First-principles data

- orthorhombic USSe (Pnma), +1% uniaxial strain along [100]: MVS (remark: doubtful: the cells may be in different spin or electronic states, so their differences needn't come from the stated change) highest spin magnetic moment among all atomic sites 2.047 μ_B
- InBN2 (P3m1): RPA@r²SCAN (remark: doubtful: it includes the strain energy of another functional's geometry) heat of formation 0.12 eV per atom
- rhombohedral titanium diboride (R3̄m): DFT (PBEsol) volume 9.2 Å^3/atom; vs expt.: TiB2 (P6/mmm): volume = 8.55 Å³/atom (diffraction)
- tetragonal Ti₂GeSiO₈ (I4̄): MS2 (remark: doubtful: it includes the strain energy of another functional's geometry) heat of formation -2.70 eV per atom
- orthorhombic Mn₅Co₆Ge (Immm): PET-OMat-S (machine-learned potential) (remark: without LO-TO splitting) highest-frequency Γ mode without LO–TO splitting 287 1/cm
- tetragonal AgLi₂AsTe₄ (I4̄2m): r2SCAN meta-GGA volume 30.3 Å^3/atom
- monoclinic RuCu₂O₂F₄ (C2/m), on the lattice of RuAg2O2F4: HSE06 hybrid DFT onset energy of strong light absorption (abs. coeff. 10/μm) 1.542 eV, optical reflectance for 589 nm light 50.20 %, 589 nm refractive index 3.239, Im(ñ) at 589 nm 2.837, 193 nm refractive index 1.518, Im(ñ) at 193 nm 0.415
- Hg2SiGe2 (Cm), on the lattice of Sn2SiGe2: DFT (PBEsol) theoretical VBM–CBM gap 0.00 eV
- orthorhombic ordered Mg₀.₅Zn₀.₅S (Pmc2₁), -2.4% uniaxial strain along [010]: r2SCAN meta-GGA m_e* 0.24 m₀
- Pd4In (Imma): DFT-LDA (remark: doubtful: it includes the strain energy of another functional's geometry) heat of formation -0.28 eV per atom
- TiFeRhGe (F-43m), on the lattice of MnFeRhGe: r2SCAN meta-GGA Θ_D (elastic) 382.4 K
- rhombohedral ScBiO₂ (R3̄m), on the lattice of LuBiO2: OFR2 near-Fermi-level density of states (DOS, window half-width ≈ 0.2 eV) 0.120 states/eV per atom
- CoNb2O6 (C2/m): LDA+U theoretical VBM–CBM gap 1.80 eV
- tetragonal TaCo₂Ni (I4̄m2): rev-vdW-DF2 near-Fermi-level density of states (DOS, window half-width ≈ 0.2 eV) 0.851 states/eV per atom, Fermi velocity averaged over the Fermi surface 2.269 10⁵ m/s, electron spin polarization in an energy window around E_F -47.96 %, highest spin magnetic moment among all atomic sites 0.911 μ_B
- high-pressure clinoenstatite (MgSiO3) (C2/c): TASK theoretical VBM–CBM gap 7.24 eV; vs expt.: MgSiO3 (enstatite, Pbca): band gap = 8.8 eV (300 K, normal-incidence specular reflectance)
- orthorhombic Pb₂GeHgTe₄ (Cmmm): LAK theoretical VBM–CBM gap 0.00 eV